DFT results

Calculations on Bi2 Mg1 O6 Sn1 (No. 146) with AM05 yield a conduction-band effective mass of 0.95 m0.
With r²SCAN, we obtain for PbBiSbTe4 (I-4m2) a volumetric mass density of 6.927 g/cm³, an average nearest-neighbor distance ⟨dNN⟩ of 3.105 Å, an a-axis lattice constant of 6.294 Å, a c of 12.69 Å and a mean distance between the lead site and the 6 closest atoms of 3.176 Å.
With PET-OMat-S (machine-learned potential), we obtain for Ge2 Pb3 Te5 (No. 166) a c44 of 37.78 GPa.
With HSE06, we obtain for zinc-blende aluminum arsenide (No. 216) a calculated E_gap of 2.1 eV. Experiment gives it a band gap of 2.16 eV.
Calculations on scandium aluminate (No. 155) (-1.2% [0001] uniaxial strain) with rigid-ion Morse (force field) yield a cell volume per atom of 10 Å3/atom. Experimentally, unstrained ScAlO3 (Pnma) has a volume of 9.30 Å³/atom (diffraction).
Calculations on CsSrCl3 (Cm) with LDA (remark: doubtful) yield a direction-averaged hole mass mh (harmonic mean) of 1.950 m0.
With rev-vdW-DF2, we obtain for Cu3 Na1 Ru2 S6 (No. 12) a mean density of states in a window of roughly ±0.4 eV centred on EF of 0.559 states/eV per atom.
Calculations on Hf1 O8 Sn2 Zr1 (No. 47) with PBE yield a volumetric mass density of 6.868 g/cm³, an average nearest-neighbor distance ⟨dNN⟩ of 2.099 Å, an a-axis lattice constant of 3.239 Å, a lattice parameter b of 6.876 Å, a c of 6.895 Å and a mean distance between the tin site and the 6 closest atoms of 2.100 Å.
Calculations on lithium magnesium germanate (No. 12) with HSE06@PBE yield a calculated E_gap of 5.3 eV. When Li2MgGeO4 (orthorhombic Pmn2_1, Pmn21) is measured, the band gap is 5.47 eV (powder, 300 K, diffuse reflectance spectroscopy).
With PET-MAD-S 1.6 (machine-learned potential), we obtain for Na1 O6 Sc1 Se2 (No. 62) ([010], [100] shear strain component = +6.75%) an energy difference ΔE with respect to the unstrained lattice of 0.725 meV per atom and a shearing stress of 0.987 GPa.
Calculations on iron palladium (No. 221) (at a pressure of 1.5 GPa) with AM05 (remark: not the ground state) yield a mean density of states in a window of roughly ±0.2 eV centred on EF of 1.510 states/eV per atom, an avg. Fermi velocity vF of 2.615 10⁵ m/s, a spin polarisation of the electronic states near the Fermi level of -87.18 % and a largest on-site spin moment of 3.017 Bohr magnetons. Experimentally, FePd (CuAu (L1_0) type, ordered, P4/mmm) at ambient pressure has an ordered moment of 2.9 μB (for Fe, extrapolated to 0 K, neutron diffraction and magnetization).
Calculations on AlLuO3 (C2/m) with PBE yield a mean distance between the aluminum site and the 6 closest atoms of 2.188 Å.